First-principles data

We ran DFT (PBE) on Fe3Si (space group Fm-3m) (under 20 GPa pressure) and found that its theoretical band gap is 0.00 eV. When Fe3Si (Fm-3m) at ambient pressure is measured, the band gap is 0 eV (metallic, no gap).
We ran DFT (PBE) on Sn3GeSi2N8 (space group Pm) (remark: doubtful) and found that its reciprocal of the direction-averaged inverse hole effective mass is 1.954 m0.
We ran SCAN on cubic BaPbO3 and found that its average DOS within approximately ±0.2 eV of the Fermi level is 0.116 states/eV per atom.
When SnGeSe4 (space group P2/m) (+1% strain applied along the [001] axis) is calculated with PBE+D3(BJ) (remark: doubtful), the average DOS within approximately ±0.2 eV of the Fermi level is 0.141 states/eV per atom.
When PbSnF4 (space group C2221) (ε_biax = +1% in the (010) plane) is calculated with DFT-LDA, the theoretical Eg (direct) is 3.113 eV. Measurements on unstrained PbSnF4 (fluorite, Fm-3m) find a band gap of 3.5 eV (quenched to room temperature).
When Fe2CoPd (space group Amm2) (at the lattice parameters of Fe2CoNi) is calculated with DFT (PBEsol), the net magnetic moment μ is 1.82 μ_B/atom.
When CsTlTiBr6 (space group P3m1) is calculated with PET-MAD-S 1.6 (machine-learned potential) (remark: without LO-TO splitting), the ω_max(Γ) is 248 cm^-1.
We ran DFT (PBEsol) on NiCu7In4 (space group P-3m1) and found that its ΔHf is 0.02 eV atom⁻¹.
When wurtzite InN (ε_biax = -0.75% in the (11-20) plane) is calculated with MACE-MPA-0 (machine-learned potential), the atomic volume is 16.0 Å3/atom. When unstrained InN (P63mc) is measured, the volume is 15.39 Å³/atom (diffraction).
We ran DFT (PBE) on HfSn2GeO8 (space group P2/m) and found that its reciprocal of the direction-averaged inverse hole effective mass is 1.708 m0.
When TiNbRu2 (space group Fm-3m) (under 15 GPa pressure) is calculated with r2SCAN meta-GGA (remark: without LO-TO splitting), the ω_max(Γ) is 240 cm^-1.
When WSSe (space group P-6m2) is calculated with PBE+D3(BJ), the ρ is 8.793 g/cm³, the average distance from each atom to its closest neighbor is 2.472 angstrom, the lattice parameter a is 3.213 angstrom, the unit cell dimension c is 12.46 angstrom and the ⟨d⟩ from the W site to its 6 NNs is 2.472 angstrom.
When NaCl-type CsF is calculated with DFT-LDA, the ⟨ε∞⟩ is 2.538, the mean long-wavelength refractive index is 1.593 and the linear birefringence (e-ray index minus o-ray index) is 0.000. In the lab, CsF (Fm-3m) shows an electronic permittivity of 2.16 and a refractive index of 1.48 (emission peak 390 nm).
We ran WC on TiMo (space group R-3m) and found that its average DOS within approximately ±0.2 eV of the Fermi level is 1.290 states/eV per atom and its Fermi-surface average of vF is 4.015 10⁵ m/s.
We ran HSE06@PBE on GaAl5P6 (space group P3m1) and found that its theoretical band gap is 2.44 eV.
We ran MACE-MPA-0 (machine-learned potential) on anti-ThCr2Si2-type Er2BiO2 (space group I4/mmm) and found that its atomic volume is 20.4 Å3/atom.